{"compound": "V3Ta2MoC6", "space_group": "P4mm", "method": "SevenNet-0 (machine-learned potential)", "VRH shear modulus G [GPa]": 58.68, "E_Hill [GPa]": 165.6, "elastic constant C11 [GPa]": 394.5, "elastic constant C12 [GPa]": 305.5, "elastic constant C13 [GPa]": 248.2, "elastic constant C33 [GPa]": 410.4}
{"compound": "tetragonal AgBSiO4", "space_group": "I-4", "method": "MACE-MPA-0 (machine-learned potential)", "VRH shear modulus G [GPa]": 48.58, "E_Hill [GPa]": 128.5, "elastic constant C11 [GPa]": 207.2, "elastic constant C12 [GPa]": 62.59, "elastic constant C13 [GPa]": 92.88, "elastic constant C33 [GPa]": 172.2}
{"compound": "tetragonal Ir2RhZn", "space_group": "I-4m2", "method": "SevenNet-0 (machine-learned potential)", "VRH shear modulus G [GPa]": 45.67, "E_Hill [GPa]": 129.0, "elastic constant C11 [GPa]": 281.3, "elastic constant C12 [GPa]": 214.6, "elastic constant C13 [GPa]": 238.9, "elastic constant C33 [GPa]": 273.7}
{"compound": "trigonal Hg6S3Se2Te", "space_group": "P31m", "method": "DFT (PBEsol)", "VRH shear modulus G [GPa]": 14.02, "E_Hill [GPa]": 38.61, "elastic constant C11 [GPa]": 71.40, "elastic constant C12 [GPa]": 45.09, "elastic constant C13 [GPa]": 38.05, "elastic constant C33 [GPa]": 86.50}
{"compound": "trigonal Li2InO2F", "space_group": "P-3m1", "method": "PET-OMAD-S (machine-learned potential)", "VRH shear modulus G [GPa]": 42.41, "E_Hill [GPa]": 108.5, "elastic constant C11 [GPa]": 194.3, "elastic constant C12 [GPa]": 72.06, "elastic constant C13 [GPa]": 26.89, "elastic constant C33 [GPa]": 127.3}
{"compound": "Ge2BO3Br", "space_group": "P321", "method": "PET-OMAD-S (machine-learned potential)", "VRH shear modulus G [GPa]": 19.39, "E_Hill [GPa]": 50.64, "elastic constant C11 [GPa]": 98.61, "elastic constant C12 [GPa]": 59.85, "elastic constant C13 [GPa]": 15.60, "elastic constant C33 [GPa]": 52.46}
{"compound": "hexagonal Hf2GaP", "space_group": "P63/mmc", "method": "MACE-MPA-0 (machine-learned potential)", "VRH shear modulus G [GPa]": 64.46, "E_Hill [GPa]": 163.0, "elastic constant C11 [GPa]": 178.7, "elastic constant C12 [GPa]": 70.87, "elastic constant C13 [GPa]": 92.65, "elastic constant C33 [GPa]": 170.3}
{"compound": "tetragonal In4GaAl3Sb8", "space_group": "I-4m2", "method": "PET-MAD-S 1.6+D3(BJ) (machine-learned potential)", "VRH shear modulus G [GPa]": 22.74, "E_Hill [GPa]": 58.81, "elastic constant C11 [GPa]": 82.68, "elastic constant C12 [GPa]": 22.51, "elastic constant C13 [GPa]": 37.37, "elastic constant C33 [GPa]": 66.90}
{"compound": "tetragonal Hf3Ru2Fe", "space_group": "P4/mmm", "method": "MACE-MPA-0 (machine-learned potential)", "VRH shear modulus G [GPa]": 86.18, "E_Hill [GPa]": 223.7, "elastic constant C11 [GPa]": 341.2, "elastic constant C12 [GPa]": 104.8, "elastic constant C13 [GPa]": 109.1, "elastic constant C33 [GPa]": 331.3}
{"compound": "tetragonal LiTaN2", "space_group": "I-42d", "method": "PET-MAD-S 1.6 (machine-learned potential)", "VRH shear modulus G [GPa]": 43.09, "E_Hill [GPa]": 110.0, "elastic constant C11 [GPa]": 107.5, "elastic constant C12 [GPa]": 53.43, "elastic constant C13 [GPa]": 69.93, "elastic constant C33 [GPa]": 156.7}
{"compound": "rhombohedral Pb2Cd2S3Se", "space_group": "R-3m", "method": "PET-MAD-S 1.6 (machine-learned potential)", "VRH shear modulus G [GPa]": 27.16, "E_Hill [GPa]": 71.35, "elastic constant C11 [GPa]": 93.89, "elastic constant C12 [GPa]": 48.08, "elastic constant C13 [GPa]": 47.54, "elastic constant C33 [GPa]": 99.87}
{"compound": "hexagonal AlZr6Sn", "space_group": "P-6m2", "method": "PET-OMAD-S (machine-learned potential)", "VRH shear modulus G [GPa]": 39.54, "E_Hill [GPa]": 104.9, "elastic constant C11 [GPa]": 146.8, "elastic constant C12 [GPa]": 90.39, "elastic constant C13 [GPa]": 63.76, "elastic constant C33 [GPa]": 178.3}
{"compound": "rhombohedral Mg4Rh3Cu", "space_group": "R-3m", "method": "PET-OMat-S (machine-learned potential)", "VRH shear modulus G [GPa]": 53.05, "E_Hill [GPa]": 136.0, "elastic constant C11 [GPa]": 186.3, "elastic constant C12 [GPa]": 69.74, "elastic constant C13 [GPa]": 54.15, "elastic constant C33 [GPa]": 206.0}
{"compound": "trigonal MgZn7S5Se3", "space_group": "P3m1", "method": "PET-OMat-S+D3(BJ) (machine-learned potential)", "VRH shear modulus G [GPa]": 28.26, "E_Hill [GPa]": 74.49, "elastic constant C11 [GPa]": 109.0, "elastic constant C12 [GPa]": 51.95, "elastic constant C13 [GPa]": 41.12, "elastic constant C33 [GPa]": 127.6}
{"compound": "trigonal MgCdHgSe3", "space_group": "P3m1", "method": "DFT (PBEsol)", "VRH shear modulus G [GPa]": 14.73, "E_Hill [GPa]": 40.25, "elastic constant C11 [GPa]": 75.98, "elastic constant C12 [GPa]": 41.25, "elastic constant C13 [GPa]": 35.09}
{"compound": "monoclinic CuAl5", "space_group": "C2/m", "method": "PET-OMAD-S (machine-learned potential)", "VRH shear modulus G [GPa]": 33.05, "E_Hill [GPa]": 88.68, "ν_VRH": 0.342, "aggregate compressional wave velocity VP [km/s]": 6.169, "isotropic aggregate VS [km/s]": 3.024, "Debye temperature (elastic) [K]": 408.2}
{"compound": "Cu2InAlS4", "space_group": "I-42m", "method": "PET-OMAD-S (machine-learned potential)", "VRH shear modulus G [GPa]": 27.44, "E_Hill [GPa]": 73.88, "elastic constant C11 [GPa]": 103.0, "elastic constant C12 [GPa]": 71.82, "elastic constant C13 [GPa]": 68.75, "elastic constant C33 [GPa]": 97.49}
{"compound": "tetragonal CoPd7", "space_group": "I4/mmm", "method": "MACE-MPA-0 (machine-learned potential)", "VRH shear modulus G [GPa]": 57.29, "E_Hill [GPa]": 152.9, "elastic constant C11 [GPa]": 192.9, "elastic constant C12 [GPa]": 134.6, "elastic constant C13 [GPa]": 132.5, "elastic constant C33 [GPa]": 196.0}
{"compound": "orthorhombic Al3NbO7", "space_group": "Cmcm", "method": "DFT (PBEsol)", "VRH shear modulus G [GPa]": 50.15, "E_Hill [GPa]": 128.3, "ν_VRH": 0.279, "aggregate compressional wave velocity VP [km/s]": 6.864, "isotropic aggregate VS [km/s]": 3.798}
{"compound": "orthorhombic VFe2", "space_group": "Immm", "method": "MACE-MPA-0 (machine-learned potential)", "VRH shear modulus G [GPa]": 75.56, "E_Hill [GPa]": 197.5, "ν_VRH": 0.307, "aggregate compressional wave velocity VP [km/s]": 6.043, "isotropic aggregate VS [km/s]": 3.190, "Debye temperature (elastic) [K]": 462.2}
{"compound": "tetragonal Ta8Cu", "space_group": "I4/mmm", "method": "PET-OMat-S (machine-learned potential)", "VRH shear modulus G [GPa]": 48.90, "E_Hill [GPa]": 134.8, "elastic constant C11 [GPa]": 234.1, "elastic constant C12 [GPa]": 164.8, "elastic constant C13 [GPa]": 156.6, "elastic constant C33 [GPa]": 239.5}
{"compound": "sinoite (Si2N2O)", "method": "DFT (PBEsol)", "VRH shear modulus G [GPa]": 92.52, "E_Hill [GPa]": 222.6, "ν_VRH": 0.203, "aggregate compressional wave velocity VP [km/s]": 9.460, "isotropic aggregate VS [km/s]": 5.774, "experiment": "shear modulus = 100 GPa (ceramic, 99.6% dense), Young's modulus = 216.5 GPa (polycrystal, 100% dense, ultrasonic pulse-echo overlap and resonance), Poisson's ratio = 0.2 (polycrystal, 100% dense, ultrasonic pulse-echo overlap and resonance)"}
{"compound": "trigonal CsAgSiF6", "space_group": "P312", "method": "PET-MAD-S 1.6 (machine-learned potential)", "VRH shear modulus G [GPa]": 7.21, "E_Hill [GPa]": 19.95, "elastic constant C11 [GPa]": 51.81, "elastic constant C12 [GPa]": 43.90, "elastic constant C13 [GPa]": 16.26, "elastic constant C33 [GPa]": 29.30}
{"compound": "monoclinic Zr3Se2SH3Cl3", "space_group": "Cm", "method": "rVV10", "VRH shear modulus G [GPa]": 24.76, "E_Hill [GPa]": 62.57, "maximum phonon frequency at Γ (simulation cell) [cm^-1]": 1287, "mixing enthalpy with respect to R3m ZrSHCl and R3m ZrSeHCl [meV atom⁻¹]": 0.352, "ν_VRH": 0.263}